Formula & Symmetry & Case & Method & Remark & Result & expt. \\
\hline
FeNiP & P-62m & - & revTPSS & - & density of states within about 0.4 eV of the Fermi level 0.562 states/eV per atom; spin polarisation near the Fermi level -49.78 %; largest spin moment on one atom 1.361 μB & - \\
hcp cadmium(0001) surface & - & film thickness 22.6 Å & DFT (PBEsol) & - & work function 3.92 eV & Cd (P63/mmc): work function = 4.22 eV (polycrystal or average over low-index faces) \\
InAlO$_3$ & #74 & - & SevenNet-l3i5+D3(BJ) (machine-learned potential) & - & shear modulus (Hill average) 101.9 GPa; Young's modulus (Hill average) 257.6 GPa; highest zone-centre vibration of the computed cell 732.3 cm⁻¹; Poisson's ratio (Hill average) 0.264; longitudinal speed of sound in a polycrystal 7.126 km/s; transverse speed of sound in a polycrystal 4.034 km/s & - \\
AlBN$_2$(0 1 0) surface & #26 & film thickness 15.0 Å & DFT (PBEsol) & - & electron affinity 3.25 eV & - \\
RuRhAl2 & P4/mmm & - & DFT (PBEsol) & - & volume 13.1 Å³ per atom & - \\
Mn2Fe2Co & C2/m & - & DFT (PBEsol) & - & density of states within about 0.2 eV of the Fermi level 1.368 states/eV per atom; spin polarisation near the Fermi level 15.22 %; largest spin moment on one atom 2.189 μB & - \\
Al4AsSb3 & R3m & (11-20) surface, 8.5 Å film & DFT (PBEsol) & - & calculated smallest direct gap 1.098 eV & - \\
SrSi2 & P4132 & (001) surface, 4.9 Å film & AM05 & - & work function 2.90 eV & - \\
lanthanum cuprate & #69 & - & DFT (PBEsol) & - & volume 14.0 Å³ per atom & volume = 13.65 Å³/atom (diffraction) \\
cadmium oxide(0 0 1) surface & #225 & film thickness 11.9 Å & PBE+D3 & doubtful & density of states within about 0.2 eV of the Fermi level 0.062 states/eV per atom & - \\
boron phosphide & #194 & sheet, 2L & vdW-DF-C09 & - & cleavage energy 0.51 J/m² & - \\
zinc metastannate(0 0 1) surface & #12 & film thickness 15.3 Å & DFT (PBE) & - & ionization potential 7.70 eV & - \\
Al$_3$P$_2$As(0 1 0) surface & #44 & film thickness 5.9 Å & PET-OMat-S (machine-learned potential) & - & surface energy 0.92 J/m² & - \\
Hf2Ta3C5 & C2/m & neutral C vacancy (site 1 of 3), 30-atom cell, from the pure elements & PET-MAD-S 1.6 (machine-learned potential) & - & defect formation energy 1.05 eV & - \\
Cu$_3$ZnPd$_2$ & #164 & - & DFT (PBE) & doubtful: it includes the strain energy of another functional's geometry & energy of formation -0.15 eV per atom & - \\
iron & #139 & $\mathrm{H_{i}}$ (q = 0) center, vs. pure elements, 32 atoms/cell & MACE-MPA-0 (machine-learned potential) & doubtful & defect formation energy 0.14 eV & - \\
HfSnO4 & Cmmm & (100) surface, 6.7 Å film & DFT-LDA & - & ionization potential 8.02 eV & - \\
CoNiAlAs(0 1 0) surface & #26 & film thickness 11.4 Å & AM05 & - & density of states within about 0.2 eV of the Fermi level 0.472 states/eV per atom & - \\
SnSi3O8 & Cmmm & B substituting for Si (site 2 of 2), 1 in 6 & DFT (PBEsol) & - & lattice constant a 6.201 Å; lattice constant b 6.482 Å; lattice constant c 5.521 Å; mean distance from the doped site to its 6 nearest neighbours 1.815 Å; change in volume per atom 4.000 % & - \\
beta-silicon nitride & - & $\mathrm{Vac_{N}}$ (q = 0) center (site 2 of 2), simulation box of 28 atoms & DFT (PBEsol) & doubtful & net spin moment of the cell 0.310 μB; largest spin moment on one atom 0.043 μB & - \\
3R-MoSe2 & R3m & sheet, 5 layers & PBE+D3(BJ) & - & mean distance to the nearest neighbour 2.526 Å; height between the outermost atoms 28.70 Å; mean spacing of the layers 6.339 Å & - \\
AlBSb$_2$(11$\bar{2}$0) surface & #160 & film thickness 6.0 Å & DFT (r2SCAN) & - & work function 4.11 eV & - \\
nickel oxide & #166 & $\mathrm{Vac_{Ni}}$ (q = 0) center, simulation box of 28 atoms & DFT (PBEsol) & - & mean outward shift of the defect site's first shell of neighbours 0.176 Å; largest shift of a host atom 0.177 Å & - \\
TiSiO4 & C2 & - & DFT (PBE) & - & volume 18.9 Å³ per atom & - \\